InGaAlBSb4 in Cm, Pb substituting for Ga, 1 in 4
functional: PBE
mean density of states in a window of roughly ±0.4 eV centred on E$_F$: 0.151 states/eV per atom

rutile chromium(IV) oxide(100) surface in P4$_2$/mnm, 4.4 Å slab
functional: PBE
net magnetic moment μ: 0.7 μ_B/atom

InSbTe$_3$ in R3m, two-dimensional (2D) nanosheet, 2-layer-thick film
functional: LDA
cleaving energy: 0.3 J/m^2

β-brass (CuZn) in Pm-3m, (110) surface, 8.2 Å film
functional: PBE+D3
workfunction: 4.6 eV

ZrSn$_2$S$_5$Se in P3m1, As$_{\mathrm{S}}$ (site 2 of 5), 2.86% As doping
functional: PBE+D3(BJ)
cell spin magnetic moment: 1 μB
largest single-site spin moment (m$_{max}$): 0.246 μB

InAlP$_2$ in P3m1, S$_{\mathrm{P}}$ (next to 1 Al and 3 In), 1-in-18 replacement
functional: PW91
calculated widest DOS gap near the Fermi level E$_F$: 1.357 eV
calculated electronic gap between occupied and empty levels: 0.000 eV
experiment: In0.5Al0.5P (zincblende random alloy, F-43m): smallest direct gap 2.6 eV (film, low-temperature optical absorption)

Sr$_3$Mg$_5$AlSb$_6$ in C2/m, well-separated dopants
functional: PBE
calculated widest DOS gap near the Fermi level E$_F$: 0.620 eV
calculated electronic gap between occupied and empty levels: 0.000 eV

HfTi$_4$N$_5$ in C2/m, O$_{\mathrm{N}}$ (next to 2 Hf and 4 Ti), 1-in-15 replacement
functional: PBE
cell parameter a: 10.13 Å
cell parameter along the b axis: 3.060 Å
length of lattice vector c: 7.480 Å
average distance from the dopant site to its 6 nearest neighbors: 2.266 Å
volume change per atom: 0.320 %

Al$_2$PAs(11-20) surface in R3m, 9.9 Å slab
functional: LDA
remark: doubtful: it includes the strain energy of another functional's geometry
surface formation energy: 1.0 J/m^2

HfTaZr$_2$Nb$_4$W$_4$ in Pmm2
functional: MACE-MPA-0 (machine-learned potential)
average volume per atom: 19 A^3/atom

NiAs-type SnCu(11-20) surface, 6.2 Å slab
functional: PBE
mean density of states in a window of roughly ±0.2 eV centred on E$_F$: 0.536 states/eV per atom

InGaAlAs$_3$, film with its surfaces parallel to the (11-20) planes, ~8 Å thick, indexed on the ordered crystal's axes
functional: HSE06@PBE
VBM depth below vacuum: 5.5 eV

Zn2SSe in P3m1, neutral Se vacancy (site 2 of 3), 36-atom cell, from the pure elements
functional: LDA
remark: doubtful: it includes the strain energy of another functional's geometry
formation energy E$_f$: 3.8 eV

Ga2AlBi3 in P3m1, thallium dopant on an aluminum site (Tl_Al), 1/4 substitution
functional: PBE+D3(BJ)
mean density of states in a window of roughly ±0.4 eV centred on E$_F$: 0.113 states/eV per atom

Li$_3$TlTe$_3$ in Pm-3m, Mg$_{\mathrm{Tl}}$, 1-in-8 replacement
functional: MACE-MPA-0 (machine-learned potential)
substitution energy: -1.2 eV

rhombohedral tungsten(IV) sulfide, two-dimensional (2D) nanosheet, 2-layer-thick film
functional: LDA
remark: doubtful
VBM depth below vacuum: 5.4 eV
experiment: WS2 (R3m): ionisation energy 5.74 eV (film, 1 layer)

Li$_2$AuGa in F-43m, Pb$_{\mathrm{Ga}}$, 12.5% Pb doping
functional: PBEsol
mean density of states in a window of roughly ±0.4 eV centred on E$_F$: 0.302 states/eV per atom

Ti$_5$VN$_6$(100) surface in C2/m, 6.3 Å slab
functional: r2SCAN
mean density of states in a window of roughly ±0.2 eV centred on E$_F$: 0.422 states/eV per atom

WNb, film with its surfaces parallel to the (100) planes, approx. thickness 10 Å, Ni instead of the outermost Nb
functional: LDA
avg. NN distance r$_{NN}$: 2.595 Å
vertical distance between the top and bottom atoms: 7.420 Å
d$_{NN}$ between a substituted site and the rest of the film: 2.504 Å

GaAl$_2$P$_3$ in P3m1
functional: LDA
cell parameter a: 3.833 Å
length of lattice vector c: 9.388 Å
calculated density: 3.011 g/cm3
avg. NN distance r$_{NN}$: 2.345 Å
shortest interatomic contact: 2.340 Å

Li$_8$SiGeO$_8$ in Amm2
functional: HSE06
calculated band-gap energy: 6.5 eV

LiScCoH$_5$ in P4/nmm, Co$_{\mathrm{Li}}^{×}$, periodic cell with 32 atoms
functional: revPBE
cell spin magnetic moment: 2.008 μB
largest single-site spin moment (m$_{max}$): 1.935 μB

TiCo in Pm-3m, (110) surface, 10.4 Å film
functional: PBEsol
mean density of states in a window of roughly ±0.2 eV centred on E$_F$: 0.888 states/eV per atom
largest single-site spin moment (m$_{max}$): 0.105 μB

PbSi$_3$C$_3$Sn in P3m1
functional: PW91
remark: doubtful: the k-mesh, or the interpolation on it, may be too coarse
mean density of states in a window of roughly ±0.2 eV centred on E$_F$: 0.206 states/eV per atom